Simulation summary

Compound & Symmetry & System & Theory & Computed E$_g$ [eV] & measured \\
\hline
wurtzite AlAs & P63mc & - & GW (G0W0@PBEsol) & 2.3 & AlAs (F-43m): band gap = 2.17 eV (298 K) \\
Cu$_2$MnGaSe$_4$ & I$\bar{4}$, no. 82 & uniaxial strain ∥ [001]: +1%, transverse dimensions constant & PBEsol & 0.0 & - \\
CsAuSe & Cmcm, no. 63 & +2.4% uniaxial strain parallel to [100] & HSE06@PBE & 2.6 & - \\
TaW2MoS8 & Pmm2 & - & rev-vdW-DF2 & 0.0 & - \\
Mg$_2$SSe & Cm, no. 8 & - & r2SCAN & 3.6 & - \\
TiWO5 & Pm & - & SCAN & 1.6 & - \\
HfWSbP & Imm2, no. 44 & (001) plane strained biaxially by -1.2% & PBEsol & 0.0 & - \\
InAl$_7$ & R$\bar{3}$m, no. 166 & - & LDA & 0.0 & - \\
YLuO3 & P3m1 & P3m1 order with 17% unlike pairs & vdW-DF-cx & 4.0 & - \\
CdPtF$_6$ & R$\bar{3}$, no. 148 & - & HSE06@PBE & 4.4 & - \\
SnPtS$_2$Te$_2$ & P2/m, no. 10 & under biaxial strain of +1.5% in the (001) plane, other dimensions fixed & optB86b-vdW & 0.0 & - \\
M'-YTaO$_4$ & - & - & PBE & 4.0 & band gap = 5.1 eV (powder, absorption edge and luminescence excitation) \\
Ga2AlBN4 & Pm & - & PBEsol & 2.5 & - \\
Ni$_4$SiGe$_3$ & Pm, no. 6 & (100) plane strained biaxially by -2.4% & r2SCAN & 0.0 & - \\
CuAu-ordered Ga$_2$PAs & P$\bar{4}$m2, no. 115 & under biaxial strain of -3% in the (001) plane, other dimensions fixed & GW (G0W0@LDA) & 1.5 & unstrained GaP0.5As0.5 (alloy, F-43m): band gap = 2.05 eV \\
Y$_2$CoAl$_8$ & P4/mmm, no. 123 & - & r2SCAN+rVV10 & 0.0 & - \\
δ-MoN & P63mc & - & AM05 & 0.0 & band gap = 0 eV (a metal, no gap) \\
InAlPAs & Pmm2 & on the lattice of InAlPSb & PBE0 & 1.5 & - \\
In$_3$AlP$_4$ & P3m1, no. 156 & - & HSE03 & 1.6 & In3AlP4 (alloy, P63mc): band gap = 2.05 eV (nanostructure, 300 K, cathodoluminescence) \\
BaSnTi$_2$O$_6$ & Amm2, no. 38 & - & mBJ & 2.0 & - \\
rhombohedral InSe & - & - & HSE06@PBE & 0.8 & band gap = 1.35 eV (at an unstated temperature, from exciton peaks in transmission) \\
LaYAl2O6 & R32 & -1.6% biaxial strain in the (0001) plane & HSE06@PBE & 6.5 & - \\
ZrS$_2$ & P$\bar{3}$m1, no. 164 & - & LDA & 0.5 & band gap = 1.68 eV (C6, indirect) \\
TiTaGe2Si2 & F222 & -2.25% uniaxial strain along [100], other dimensions held & LDA & 0.0 & - \\